r²SCAN predicts that As1 Na1 O5 Tc1 [Pna2₁, #33] has an enthalpy of formation of -1.64 eV/atom.
r²SCAN predicts that Ir2 Pd1 Sn3 Y3 [P6̄2m, #189] has an enthalpy of formation of -0.92 eV/atom.
r2SCAN+rVV10 predicts that Pa1 Rb2 Se6 Ta1 [P6₃/mmc, #194] has an enthalpy of formation of -1.32 eV/atom.
r²SCAN gives PtCrO4 [P2/m] an enthalpy of formation of -1.38 eV/atom.
As measured, As1 Fe1 O4 (P21/c) has a formation enthalpy of -899 kJ/mol (298.15 K, calorimetry). GGA-PBE gives As1 Fe1 O4 [Pc, #7] an enthalpy of formation of -1.20 eV/atom.
r²SCAN predicts that K2SbCl6 [P-1] has an enthalpy of formation of -1.54 eV/atom.
r²SCAN gives Cr1 H8 Mg2 [I4̄2m, #121] an enthalpy of formation of -0.15 eV/atom.
r2SCAN+U predicts that Co3 Mg1 Na2 O8 [C2/m, #12] has an enthalpy of formation of -1.49 eV/atom.
r2SCAN+rVV10 predicts that B2 Ni2 Sc1 [I4/mmm, #139] has an enthalpy of formation of -0.62 eV/atom.
GGA-PBE predicts that LiCaP [P-62m] has an enthalpy of formation of -1.06 eV/atom.
GGA-PBE gives As1 Dy1 O4 [I4₁/amd, #141] an enthalpy of formation of -2.38 eV/atom.
r²SCAN gives Heusler LuPd₂Pb an enthalpy of formation of -0.72 eV/atom.
r²SCAN gives Ti3Co2H2 [I4/mmm] an enthalpy of formation of -0.43 eV/atom.
r2SCAN+rVV10 predicts that PbLuO2F [Pnma] has an enthalpy of formation of -3.00 eV/atom.
r²SCAN predicts that Ga1 Lu1 O5 Sr2 [Ima2, #46] has an enthalpy of formation of -3.02 eV/atom.
r²SCAN predicts that Be1 O6 P2 [I4̄2m, #121] has an enthalpy of formation of -2.49 eV/atom.
r2SCAN+U gives F12 Mn2 Pt1 Re1 [R3̄, #148] an enthalpy of formation of -2.36 eV/atom.
HSE06 gives Na1 P1 Sn1 [P6₃mc, #186] an enthalpy of formation of -0.31 eV/atom.
r2SCAN+U predicts that romanechite-type Na₂Mn₅O₁₀ has an enthalpy of formation of -1.96 eV/atom.
r2SCAN+D4 predicts that TiTaTeI7 [P2] has an enthalpy of formation of -0.64 eV/atom.
r²SCAN gives LuY2As3 [P-3m1] an enthalpy of formation of -1.77 eV/atom.
r2SCAN+rVV10 gives Ca2 O5 Tl6 [C2/m, #12] an enthalpy of formation of -1.46 eV/atom.
r²SCAN predicts that Mn2 Na1 O4 [P4₁22, #91] has an enthalpy of formation of -2.02 eV/atom.
r2SCAN+rVV10 predicts that Ga1 Na1 Se2 [I4̄2d, #122] has an enthalpy of formation of -1.00 eV/atom.
r2SCAN+rVV10 gives Ba2 Cu1 I2 O2 [C2/m, #12] an enthalpy of formation of -1.94 eV/atom.
r²SCAN predicts that Ce1 Ir6 Sb1 [Fm3̄m, #225] has an enthalpy of formation of -0.20 eV/atom.
HSEsol gives CsCuBr3 [I4/mmm] an enthalpy of formation of -1.04 eV/atom.
r2SCAN+U+rVV10 predicts that Cl6 Fe1 Tl1 [R3̄, #148] has an enthalpy of formation of -0.90 eV/atom.
HSE06 gives spinel ZnAl₂S₄ an enthalpy of formation of -1.18 eV/atom.
r2SCAN+rVV10 gives F7 I1 Sb1 Ta1 [P2₁, #4] an enthalpy of formation of -2.78 eV/atom.
r²SCAN gives Be1 Ni4 Si1 [P4/mmm, #123] an enthalpy of formation of -0.43 eV/atom.
r2SCAN+D4 predicts that Si2H5Cl2 [P1] has an enthalpy of formation of -0.40 eV/atom.